Calculated properties

| formula | symmetry | case | expt. | theory | remark | result |
|---|---|---|---|---|---|---|
| NbFePb2O6 | P4/mmm, tetragonal | - | - | mBEEF | - | V/N 12.9 Å³ per atom |
| Sc2MgSiO6 | R-3, rhombohedral | - | - | r2SCAN+D3(BJ) | - | effective mass of electrons 1.89 m₀ |
| PtRb2C2 | P-3m1, trigonal | - | - | LDA | - | calculated band gap 1.06 eV |
| rhombohedral lanthanum aluminate | - | strained +1.5% in shear between [1-100] and [11-20] | - | r²SCAN | without LO-TO splitting | maximum zone-center phonon frequency (no LO-TO splitting) 766 cm⁻¹ |
| NbFeF6 | Fm-3m, cubic | (001) in-plane biaxial strain of +1% | - | LDA | - | net spin moment 0.38 μB per atom |
| AlTaZrC | P-3m1, trigonal | - | - | PET-MAD-S 1.6 (machine-learned potential) | without LO-TO splitting | maximum zone-center phonon frequency (no LO-TO splitting) 608 cm⁻¹ |
| Cd2Mg2Te3S | Pm, monoclinic | - | - | PBEsol | - | V/N 33.0 Å³ per atom |
| Ir2Ni | P-3m1 | +1% uniaxial strain along [11-20] | - | HISS | - | V/N 13.4 Å³ per atom |
| Ta2ZrC | Cmmm, orthorhombic | - | - | PET-OMat-S (machine-learned potential) | - | min. optical phonon freq. at Γ (imag. as negative) 124.2 cm⁻¹ |
| GeNb3C3Sn | Pmm2, orthorhombic | +1.5% (001) biaxial strain, out-of-plane dimension fixed | - | HSE06 | - | DOS within ~0.2 eV of E_F 0.372 states/eV per atom |
| Na2TlPO4 | I-42m | - | - | PBEsol | - | orientationally averaged electronic relative permittivity ε_r,∞ 3.444; zero-frequency electronic refractive index (directional average) 1.856; birefringence (n_e − n_o) 0.015 |
| La6Ga2NO | Fm-3m | - | - | PBEsol | doubtful | DOS within ~0.2 eV of E_F 0.532 states/eV per atom |
| PdHf | Cmcm, orthorhombic | - | formation enthalpy -134.8 kJ/mol (high-temperature mixing calorimetry at 1400 K) | PBEsol | - | heat of formation -0.68 eV/atom |
| La4Zn2O | I4/mmm | - | - | PBEsol | without LO-TO splitting | maximum zone-center phonon frequency (no LO-TO splitting) 340 cm⁻¹ |
| MgCd3Pt4In4 | P-43m | - | - | PET-OMAD-S (machine-learned potential) | - | V/N 21.3 Å³ per atom |
| Al3Ga3P4Sb2 | Pmm2, orthorhombic | - | - | rSCAN | - | calculated minimum direct energy gap 1.060 eV |
| SnGe2SiS8 | P-4 | on the lattice of SnGe2SiSe8 | - | HSE06 | - | calculated minimum direct energy gap 3.435 eV |
| Pt5Ta | Cmmm, orthorhombic | - | - | PBEsol | - | DOS within ~0.2 eV of E_F 0.732 states/eV per atom |
| Ga4BAs5 | R3m, rhombohedral | uniaxial strain ε = +1% along [11-20] | - | PBEsol | without LO-TO splitting | maximum zone-center phonon frequency (no LO-TO splitting) 615 cm⁻¹ |
| GaTa2C MAX phase | P63/mmc, hexagonal | under uniaxial strain of +2.4% in the [1-100] direction, other dimensions fixed | - | WC | - | calculated band gap 0.00 eV |
| CaRaBaSO6 | F-43m, cubic | - | - | PBEsol+D3(BJ) | - | K_0 137 GPa |
| Hg5SSeTe3 | R3m, rhombohedral | - | - | SCAN+rVV10 | - | V/N 31.1 Å³ per atom |
| SnCuLaS3 | P21/m, monoclinic | in the YCuSnS3 lattice | - | HSE06 | - | calculated minimum direct energy gap 2.285 eV |
| CoKS2 | R3m, rhombohedral | - | - | PBEsol | - | C13 37.30 GPa; C33 118.2 GPa; C44 35.45 GPa; ν_VRH 0.259; polycrystalline longitudinal sound velocity 5.886 km s⁻¹; polycrystalline shear wave velocity 3.356 km s⁻¹ |